formula, space group, system, functional, remark, result, experimental value
MnP-type rhodium germanide, -, -, revTPSS, -, formation energy -0.6 eV atom⁻¹, formation enthalpy = -110 kJ/mol (by direct synthesis calorimetry)
Mn7C3, Pnma, (101) facet, RPBE, relaxed again to a volume 10% smaller than its try's, E_ads(N) from RPBE -1.16 eV, -
Tb19As7Se18, Cm, -, r²SCAN+rVV10, 4f moments left out, magnetic moment per atom 0.0 μB/atom, -
Ga3AlSe6, C2/m, -, r²SCAN+rVV10, -, calculated minimum direct band gap 1.54 eV, -
BiSiAsO5, Cc, -, DFT-HSE06, -, calculated minimum direct band gap 4.31 eV; calculated Eg (with SOC) 3.70 eV, -
LiMg3Ti7PO16, P1, -, r²SCAN+U, -, calculated Eg 0.8 eV, -
Ta12W4InSe7, P4mm, -, r²SCAN+rVV10, -, mean atomic volume 18 Å3/atom, -
K3InAs2, Ibam, -, "the study of doping limits (r²SCAN+rVV10, against HSE06's band edges)", -, p-type Fermi-level pinning energy above the valence-band maximum 0.18 eV; E_CBM − E_pin for n-type doping -0.56 eV, -
Mg2VRh4Al, Fd-3m, -, DFT-r2SCAN, -, magnetic moment per atom 0.0 μB/atom, -
Co3Ni2Pt, C2/m, -, DFT-r2SCAN, -, magnetic moment per atom 1.2 μB/atom, -
Ba2ZnN2, I4/mmm, -, DFT-r2SCAN, -, modulus of rigidity (G) 25 GPa; modulus of elasticity 65 GPa, -
Bi5O7I, Ibca, -, r²SCAN+rVV10, -, density 8.57 g cm⁻³; energy relative to competing phases -12 meV atom⁻¹; atomization energy per atom 3.94 eV atom⁻¹, -
Zr36Ni11N12Po, Pmm2, -, DFT-r2SCAN, -, magnetic moment per atom 0.0 μB/atom, -
Ba2Sb2O7, Imma, (110) facet, DFT-r2SCAN, may be polar, γ_surf 1.1 J m⁻², -
In3Al3SiS8, P222, -, r²SCAN+rVV10, -, magnetic moment per atom 0.0 μB/atom, -
Bi3SbS6, P21/m, -, r²SCAN+D4, -, calculated minimum direct band gap 1.25 eV, -